Computed values

Formula & Space group & Case & experiment & Functional & Orientationally averaged κ$_{ph}$ at T = 300 K from the BTE with MLIP force constants [W/(m·K)] & MLIP-BTE lattice thermal conductivity κ$_L$ in the best-conducting direction at 300 K [W/(m·K)] & Lattice contribution to the thermal conductivity at 300 K, minimized over direction (Boltzmann equation, ML interatomic potential) [W/(m·K)] & MLIP-based Boltzmann-transport lattice thermal conductivity anisotropy (highest/lowest direction) at 300 K & Directionally averaged lattice thermal conductivity κ$_L$ of the isotopically pure crystal at 300 K from the phonon BTE with an ML potential [W/(m·K)] & Average phonon linewidth as a percentage of frequency at 300 K from a BTE calculation with a machine learning potential (MLP) [%] \\
\hline
ZnGa$_2$GeN$_4$ & Pmn2$_1$ & temperature: 300 & - & Boltzmann equation in PET-MAD, on a structure that the potential relaxed and DFT didn't & 92.45 & 97.69 & 87.34 & 1.12 & 101.56 & 0.45 \\
rubidium lead germanide Rb$_4$Pb$_3$Ge & P$\bar{4}$3n & temperature: 300 & - & Boltzmann equation in PET-MAD, on a structure that the potential relaxed and DFT didn't & 0.21 & 0.21 & 0.21 & 1.00 & 0.21 & 5.59 \\
Li2CuVS4 & P-42m & temperature: 300 & - & Boltzmann equation in PET-MAD, on a structure that the potential relaxed and DFT didn't & 5.45 & 10.16 & 3.09 & 3.29 & 5.49 & 2.62 \\
magnesium zinc oxide Mg$_3$ZnO$_4$ & Pm$\bar{3}$m & temperature: 300 & - & Boltzmann equation in PET-MAD, on a structure that the potential relaxed and DFT didn't & 19.13 & 19.13 & 19.13 & 1.00 & 19.87 & 1.70 \\
platinum antimonide PtSb$_2$ & Pa$\bar{3}$ & temperature: 300 & thermal conductivity 0.39 W/(cm K) (single crystal, 300 K, p-type sample, intrinsic range) & Boltzmann equation in PET-MAD, on a structure that the potential relaxed and DFT didn't & 14.80 & 14.80 & 14.80 & 1.00 & 14.93 & 0.32 \\
V2O5 & C2/m & temperature: 300 & V2O5 (Pmmn): thermal conductivity 4.4 W/(m K) (298 K) & Boltzmann equation in PET-MAD, on a structure that the potential relaxed and DFT didn't & 4.54 & 7.03 & 1.95 & 3.60 & 4.55 & 3.69 \\
CsInSeBr2O3 & P-1 & temperature: 300 & - & Boltzmann equation in PET-MAD, on a structure that the potential relaxed and DFT didn't & 0.45 & 0.69 & 0.32 & 2.15 & 0.45 & 5.99 \\
cadmium phosphide CdP$_2$ & I4$_1$22 & temperature: 300 & CdP2 (P43212): thermal conductivity 15 W/(m K) (single crystal, 300 K) & Boltzmann equation in PET-MAD, on a structure that the potential relaxed and DFT didn't & 4.83 & 6.52 & 3.98 & 1.64 & 4.91 & 1.94 \\
lithium molybdenum oxide Li$_4$MoO$_5$ & P2$_1$/c & temperature: 300 & - & Boltzmann equation in PET-MAD, on a structure that the potential relaxed and DFT didn't & 2.55 & 3.01 & 2.02 & 1.49 & 2.57 & 5.41 \\
intermetallic OsGaAl & I4mm & temperature: 300 & - & Boltzmann equation in PET-MAD, on a structure that the potential relaxed and DFT didn't & 17.67 & 18.08 & 16.85 & 1.07 & 18.13 & 0.70 \\
Mg2Fe2Te2O9 & Pbam & temperature: 300 & - & Boltzmann equation in PET-OMat, on a structure that the potential relaxed and DFT didn't & 2.21 & 2.50 & 1.95 & 1.28 & 2.21 & 3.30 \\
ZnGe$_5$As$_2$ & R3m & temperature: 300 & - & Boltzmann equation in PET-MAD, on a structure that the potential relaxed and DFT didn't & 17.53 & 20.96 & 10.66 & 1.97 & 18.40 & 0.78 \\
gallium aluminum nitride GaAl$_4$N$_5$ & R3m & temperature: 300, grain: 20 & - & Boltzmann equation in PET-MAD, on a structure that the potential relaxed and DFT didn't & 132.86 & 166.86 & 64.85 & 2.57 & 137.65 & 0.20 \\
Mg$_4$GeSiO$_8$ & F$\bar{4}$3m & temperature: 300 & - & Boltzmann equation in PET-MAD, on a structure that the potential relaxed and DFT didn't & 22.07 & 22.07 & 22.07 & 1.00 & 22.78 & 0.89 \\
Sr$_2$Dy$_2$CuAuTe$_3$Se$_3$ & P2$_1$/m & temperature: 300 & - & Boltzmann equation in PET-OMat, on a structure that the potential relaxed and DFT didn't & 0.44 & 0.64 & 0.31 & 2.06 & 0.44 & 7.80 \\
NiPtTeO$_6$ & P312 & temperature: 300 & - & Boltzmann equation in PET-OMat, on a structure that the potential relaxed and DFT didn't & 11.18 & 13.73 & 6.07 & 2.26 & 11.35 & 0.88 \\
YBO3 & R-3c & temperature: 300 & - & Boltzmann equation in PET-MAD, on a structure that the potential relaxed and DFT didn't & 6.88 & 7.31 & 6.66 & 1.10 & 6.96 & 1.90 \\
Sn2SeS & Pmc21 & temperature: 300 & - & Boltzmann equation in PET-MAD, on a structure that the potential relaxed and DFT didn't & 1.95 & 3.55 & 0.81 & 4.36 & 1.99 & 2.01 \\
CuGa$_2$AsSe$_2$ & I$\bar{4}$m2 & temperature: 300 & - & Boltzmann equation in PET-MAD, on a structure that the potential relaxed and DFT didn't & 8.49 & 9.58 & 6.30 & 1.52 & 8.59 & 1.61 \\
cadmium zinc antimonide CdZnSb$_4$ & P4$_1$ & temperature: 300 & - & Boltzmann equation in PET-MAD, on a structure that the potential relaxed and DFT didn't & 3.68 & 3.97 & 3.10 & 1.28 & 3.70 & 1.29 \\
potassium vanadium oxide KVO$_2$ & R$\bar{3}$m & temperature: 300 & - & Boltzmann equation in PET-OMat, on a structure that the potential relaxed and DFT didn't & 5.44 & 5.86 & 4.58 & 1.28 & 5.46 & 4.29 \\
calcium platinum oxide CaPt$_3$O$_6$ & Cmmm & temperature: 300 & - & Boltzmann equation in PET-MAD, on a structure that the potential relaxed and DFT didn't & 43.73 & 52.50 & 34.02 & 1.54 & 44.35 & 0.60 \\
Ba2PbSi3O9 & P-1 & temperature: 300 & - & Boltzmann equation in PET-MAD, on a structure that the potential relaxed and DFT didn't & 1.18 & 1.71 & 0.83 & 2.05 & 1.19 & 2.79 \\
MnO & F-43m & temperature: 300, grain: 50 & MnO (Fm-3m): thermal conductivity 0.1 W/(cm K) (single crystal, 310 K, Verneuil-grown, unannealed) & Boltzmann equation in PET-OMat, on a structure that the potential relaxed and DFT didn't & 39.23 & 39.23 & 39.23 & 1.00 & 39.25 & 1.28 \\